DFT results

Compound  Space group  Case  Functional  Remark  Result  experimental value
monoclinic Cu2CdSiS4  Pc, no. 7  -  HSE06  -  volume 19.6 Å³/atom  Cu2CdSiS4 (Pmn21): volume = 19.24 Å³/atom (diffraction)
tetragonal LaPdMnGe2  I-4m2, no. 119  at 5 GPa  PBEsol+SOC  -  density of states within about 0.2 eV of the Fermi level 0.560 states/eV per atom; largest spin moment on one atom 3.229 μB; largest orbital moment on one atom, in size 0.010 μB  -
hexagonal CsRbBr2  P-6m2, no. 187  superlattice with a 1 + 1 repeat  PBEsol  -  volume 42.9 Å³/atom  -
KBC  P63/mmc  -  PET-OMAD-S (machine-learned potential)  -  shear modulus (Hill average) 107.2 GPa; Young's modulus (Hill average) 243.8 GPa; elastic constant C11 367.7 GPa; elastic constant C12 29.63 GPa; elastic constant C13 13.81 GPa; elastic constant C33 202.4 GPa  -
trigonal ReFeNi  P3m1, no. 156  -  r2SCAN  not the ground state; doubtful  lowest optical phonon at the zone centre (negative if imaginary) 55.77 cm⁻¹  -
tetragonal Ag2ZnI4  I-4, no. 82  -  r2SCAN+SOC  -  electron effective mass 0.25 m_e  -
MgTiZn  P4/nmm  on the lattice of MgHfZn  HISS+SOC  -  calculated band gap 0.00 eV  -
rhombohedral Cd3HgS2Se2  R3m, no. 160  under biaxial strain of +1% in the (10-10) plane  PBEsol  -  volume 26.8 Å³/atom  -
rhombohedral K3Ag3Sb2  R-3m, no. 166  -  PET-OMat-S+D3(BJ) (machine-learned potential)  without LO-TO splitting  highest zone-center phonon 200 cm-1  -
La2TaNb3Rh4  C222  -  PET-OMat-S (machine-learned potential)  -  lowest optical phonon at the zone centre (negative if imaginary) 73.06 cm⁻¹  -
rhombohedral La4Hf  R-3m, no. 166  at 2 GPa  PBEsol  -  density of states within about 0.2 eV of the Fermi level 1.437 states/eV per atom  -
Ga2Se5  I4/m  -  PBEsol  -  volume 23.8 Å³/atom  -